Crystal, Symmetry, System, Functional, Remark, Result, measured
InBiPI, -, sheet, HSE, doubtful, IP 4.32 eV, -
Ge2ZrTiO6, P4mm, -, GW (G₀W₀@PBE), -, computed energy gap 2.28 eV, -
trigonal Mo3WS6Se2, P3m1, under biaxial strain of +1.5% in the (0001) plane, PBE+D3(BJ), -, volume per atom 18.3 Å³/atom, -
tetragonal ZrCoP2, P4/nmm, -, GGA-PBE, -, mass density 6.111 g/cm³; average nearest-neighbour interatomic distance 2.440 Å; lattice parameter along the a axis 3.596 Å; lattice parameter c 8.913 Å; ⟨d⟩ from the Co site to its 8 NNs 2.391 Å, -
rhombohedral In3Au2Sb, R3m, under biaxial strain of -2.25% in the (0001) plane, GGA-PBE, doubtful, E(ε) − E(0) 4.679 meV/atom, -
orthorhombic HfZr2TiSi4, Pmm2, -, PET-OMat-S (machine-learned potential), -, lowest Γ-point phonon frequency excluding acoustic modes (imaginary reported as negative) -82.90 cm⁻¹, -
orthorhombic NbTaN2, Imm2, +1% strain applied along the [001] axis, SCAN, -, computed energy gap 0.00 eV, -
tetragonal indium phosphide, I4/mcm, -, GGA-PBE, -, volume per atom 21.6 Å³/atom, InP (F-43m): volume = 25.03 Å³/atom (diffraction)
monoclinic Ga2In4P3As3, Cm, under biaxial strain of +3% in the (001) plane, PBE+D3(BJ), doubtful: the gap is so narrow that the bands may be crossed or inverted, computed energy gap 0.05 eV, -
B1 indium nitride, -, -, PBE+D3(BJ), -, "near-Fermi-level density of states (DOS, window half-width ≈ 0.2 eV) 0.010 states/eV per atom; shear modulus (VRH average) 103.2 GPa; Young's modulus E in the Hill approximation 257.7 GPa; energy relative to wurtzite 153.8 meV/atom; Poisson's ratio (Hill) 0.248; v_L (polycrystal) 6.059 km/s", -
cubic titanium dioxide, Fm-3m, lattice fixed to that of ZrO2, GGA-PBEsol, -, computed energy gap 0.91 eV, unstrained TiO2 (phase not stated): band gap = 3.0 eV (298 K)
rhombohedral Fe2BiAlO6, R3, "under uniaxial strain of +1.5% in the [0001] direction, other dimensions fixed", GGA-PBEsol, -, magnetic moment 0.00 μB/atom, -
tetragonal Hg3SeTe2, I-4m2, -, GGA-PBEsol, -, shear modulus (VRH average) 13.79 GPa; Young's modulus E in the Hill approximation 37.50 GPa; second-order elastic constant C11 69.37 GPa; second-order elastic constant C12 26.77 GPa; second-order elastic constant C13 39.15 GPa; second-order elastic constant C33 53.13 GPa, -
RbCl, Pm-3m, +2% biaxial strain in the (111) plane, HSE, -, computed energy gap 5.98 eV, "unstrained RbCl (rocksalt, Fm-3m): band gap = 8.2 eV (80 K, direct, Γ15(3/2)-Γ1 interband threshold, optical absorption)"
rhombohedral AlGaAsSb, R3m, -, r²SCAN, -, lowest Γ-point phonon frequency excluding acoustic modes (imaginary reported as negative) 63.38 cm⁻¹, -
PbSn4Se5, I4/mmm, "+2.4% biaxial strain in the (001) plane, other dimensions held", GGA-PBE, doubtful, E(ε) − E(0) 12.28 meV/atom, -